DFT results

crystal; symmetry; theory; result; lab value
stannite-type Cu2HgSnTe4; -; r²SCAN+rVV10; bulk modulus 52 GPa; -
rhombohedral Y3Th2P4; R-3m; r²SCAN+rVV10; "largest atomic moment 0.13 μB; magnetisation 0.05 T; size of the spin polarisation at Fermi level 36 %; lead of parallel spins over the best other order 15.8 meV per magnetic atom"; -
tetragonal Na2Ti2Sb2O; I4/mmm; r²SCAN; volume 20.5 Å³ per atom; volume 20.40 Å³/atom (diffraction)
U3O8; Ama2; r²SCAN+U; volume 15.3 Å³ per atom; U3O8 (C222): volume 15.08 Å³/atom (diffraction)
fcc Co; -; PBE; "density 8.97 g/cm³; energy above competing phases 16 meV/atom; cohesive energy 5.00 eV/atom; states at Fermi level 1.21 per eV per atom"; density 8.8 g/cm³ (fcc, 298 K), cohesive energy 98.7 kcal/mol (heat of sublimation at melting point)
ScBe; Pm-3m; r²SCAN; energy of formation -0.06 eV per atom; -
orthorhombic IrPS; Pca21; PBE; volume 15.4 Å³ per atom; -
tetragonal LiMnO2; I41/a; r²SCAN+U; "largest altermagnetic splitting 0.48 eV; mean altermagnetic splitting 0.156 eV; lead of the best altermagnetic order over the best other 4.6 meV per magnetic atom"; -